Computed values

tribarium tungstate (R-3) was studied in HSE06, where its V/N equals 16.9 A^3/atom.
La2FeO5 (Cmc21) was studied in r2SCAN+U, where its D_calc equals 6.78 g/cm^3, its E_compound − E_competing phases equals 84 meV/atom and its density of states at the Fermi energy equals 0.14 per eV per atom.
Within PBEsol+DMFT at 600 K with J = 0.65 eV, paramagnetic, LiCo₂O₄ spinel (j: 0.65, double counting: following, kelvin: 600) is found to have a paramagnetic DMFT band gap of 0.0 eV, a DMFT mass enhancement of 1.7, a linear specific-heat coefficient γ (DMFT, per f.u.) of 35.1 mJ/(mol K²), a largest screened local moment along one axis from paramagnetic DMFT of 0.4 μB and a largest single-axis instantaneous local moment from dynamical mean-field theory of 1.29 μB.
Within r2SCAN+rVV10, RbTl₄Cl₅ (C2/m) is found to have a calculated band gap Eg of 3.09 eV.
Within r²SCAN, MgPdAl (Pnma) is found to have a V/N of 16.7 A^3/atom.
Within r2SCAN+rVV10, K4PdSe5 (Pmma) is found to have an E_compound − E_competing phases of 27 meV/atom.
Within HSE06, Sr₂H₃Cl (P-3m1) is found to have a calculated Eg (direct) of 3.03 eV.
LiCuAu₂ (P4/mmm) was studied in derived from the RPA on formation and cohesion (on PBEsol's orbitals), where its formation energy per lithium atom in the random phase approximation equals -1.20 eV.
divanadium trioxide (C2/c) was studied in r²SCAN, where its largest site-resolved magnetic moment equals 1.42 μB and its magnitude of the spin polarisation of the Fermi-level density of states equals 0.0 %. In the lab, it shows an ordered moment of 1.2 μB (monoclinic, for V, neutron diffraction).
Within r²SCAN, Sc₂CuGa₃ (Pmm2) is found to have an incompressibility of 96 GPa.
RuIrCu₂Zn₄ (P4/mmm) was studied in r²SCAN, where its incompressibility equals 175 GPa.
Within r²SCAN, Nd₂Ru₄Si₃P (P4mm) (remark: 4f moments left out) is found to have a net magnetization of 0.00 μB/atom.
Cs2ReCl4F2 (C2/m) was studied in r2SCAN+rVV10, where its current spin polarization along the optimal direction equals 0.0 %, its max. AM spin splitting equals 0.00 eV and its average altermagnetic spin splitting equals 0.000 eV.
EuMnB₄ (Cmmm) was studied in r²SCAN, where its incompressibility equals 160 GPa.
Within r2SCAN+rVV10, RbAgBr₃ (I4/mmm) is found to have a V/N of 30.4 A^3/atom.
Within r2SCAN+D4, GePOBr₇ (R3) is found to have a D_calc of 3.29 g/cm^3 and an E_compound − E_competing phases of 25 meV/atom.
MnCo₃ (Pmmn) was studied in r²SCAN, where its net magnetization equals 2.23 μB/atom. Experiment gives Co0.75Mn0.25 (alloy, Fm-3m) a saturation moment per atom of 0.5 μB (magnetisation).
vanadium dioxide fluoride (Pm) was studied in r2SCANh, where its energy gap at the r²SCANh level equals 1.95 eV and its Eg,dir − Eg (r2SCANh) equals 1.12 eV.
Within r2SCAN+U, MnReF6 (R3) (remark: the magnetic order is undecided) is found to have a net magnetization of 1.00 μB/atom.
LiScBr4 (P2/m) was studied in r2SCAN+rVV10, where its heat of formation equals -1.84 eV/atom.
Nb₂SiB (R-3m) was studied in PBE, where its incompressibility equals 182 GPa.
Within r2SCAN+U, FeOs₂O₆ (C2) is found to have a D_calc of 9.47 g/cm^3 and a density of states at the Fermi energy of 0.09 per eV per atom.
La₂Au₃Zn₃Sb₂ (P-4m2) was studied in r²SCAN, where its D_calc equals 9.64 g/cm^3, its E_compound − E_competing phases equals 128 meV/atom, its energy of cohesion equals 3.39 eV/atom and its density of states at the Fermi energy equals 0.44 per eV per atom.
niobium dioxide fluoride (Pmma) was studied in r2SCAN+rVV10, where its heat of formation equals -3.08 eV/atom.
Within GW (G0W0 from r2SCAN), AgCoP₂Se₆ (C2/c) is found to have a calculated band gap Eg of 1.54 eV.
TlBa₂NbO₆ (C2/m) was studied in r²SCAN, where its net magnetization equals 0.00 μB/atom.
Zr₂V₄N₃ (P-42₁m) was studied in PBE, where its V/N equals 12.2 A^3/atom.
Within HSE06, barium yttrium tantalate (Fm-3m) is found to have a net magnetization of 0.00 μB/atom.
half-Heusler LiMgP (F-43m) was studied in PBE, where its heat of formation equals -0.79 eV/atom.
WBI₂Cl₄ (Pmma) was studied in r2SCAN+U+rVV10, where its net magnetization equals 0.00 μB/atom.
Within r²SCAN, Ce₃ThO₈ (Cmmm) is found to have a heat of formation of -3.83 eV/atom.
Li₄NiFe₃O₈ (C2) was studied in r²SCAN, where its largest site-resolved magnetic moment equals 3.86 μB and its energetic preference for ferromagnetism over the lowest-lying alternative ordering equals -97 meV per magnetic atom.